{"formula": "AlV11", "sg": "Immm", "xc": "DFT (r2SCAN)", "plasma energy [eV]": 2.86, "√⟨v_F²⟩ [×10⁵ m/s]": 1.88, "bulk resistivity × electron mean free path [×10⁻¹⁶ Ω m²]": 12.2, "minimum plasma frequency [eV]": 2.18, "highest plasma frequency ω_p in any direction [eV]": 3.77, "figure of merit ρλ along the optimal transport axis [×10⁻¹⁶ Ω m²]": 7.62}
{"formula": "Ni3La3Si7", "sg": "Amm2", "xc": "DFT (r2SCAN)", "plasma energy [eV]": 2.90, "√⟨v_F²⟩ [×10⁵ m/s]": 4.41, "bulk resistivity × electron mean free path [×10⁻¹⁶ Ω m²]": 27.7, "minimum plasma frequency [eV]": 1.57, "highest plasma frequency ω_p in any direction [eV]": 3.45, "figure of merit ρλ along the optimal transport axis [×10⁻¹⁶ Ω m²]": 20.2}
{"formula": "AuSc4CSb", "sg": "Cmcm", "xc": "DFT (r2SCAN)", "volume per atom [Å3/atom]": 20.1}
{"formula": "BeP2 (beryllium diphosphide)", "sg": "P21/c", "xc": "DFT (r2SCAN)", "energy separation ΔE to the next valence band [eV]": 0.00}
{"formula": "Co3Ag5F12", "sg": "P-62m", "xc": "r²SCAN+U", "plasma energy [eV]": 0.52, "√⟨v_F²⟩ [×10⁵ m/s]": 0.44, "bulk resistivity × electron mean free path [×10⁻¹⁶ Ω m²]": 85.5, "minimum plasma frequency [eV]": 0.30, "highest plasma frequency ω_p in any direction [eV]": 0.79, "figure of merit ρλ along the optimal transport axis [×10⁻¹⁶ Ω m²]": 37.5}
{"formula": "Cs3Yb(SO4)3", "sg": "Cc", "xc": "DFT (r2SCAN)", "number of 3p electrons per sulfur atom in filled states": 1.2, "occupied S 3p band centre relative to the VBM [eV]": -5.93, "number of 2p electrons per oxygen atom in filled states": 4.9, "occupied O 2p band centre relative to the VBM [eV]": -2.62}
{"formula": "Pd2MnMg", "sg": "P4/mmm", "xc": "DFT (r2SCAN)", "avg. Bader charge (Mg) [e]": 1.59, "avg. Bader charge (Mn) [e]": 0.72, "avg. Bader charge (Pd) [e]": -1.16}
{"formula": "CuPaBO5", "sg": "C2/c", "xc": "DFT (r2SCAN)", "volume per atom [Å3/atom]": 10.9}
{"formula": "C10H8N2S", "sg": "P-1", "xc": "r²SCAN+rVV10", "volume per atom [Å3/atom]": 10.0, "expt.": "volume = 10.49 Å³/atom (120 K, diffraction)"}
{"formula": "AuCoNa4O5", "sg": "Cmcm", "xc": "r²SCAN+U", "G [GPa]": 29.8, "Young's modulus [GPa]": 78.3, "Poisson coefficient": 0.31, "density [g/cm³]": 4.99, "bulk modulus [GPa]": 69.8, "A_U": 1.2}
{"formula": "ZrRaO3", "sg": "Pm-3m", "xc": "hybrid DFT (HSE06)", "calculated band gap E_g [eV]": 4.69}
{"formula": "ZrNiP2", "sg": "Pnma", "xc": "DFT (r2SCAN)", "Im ε_inter at ħω = 3 eV": 15, "Im ε_inter at ħω = 5 eV": 12}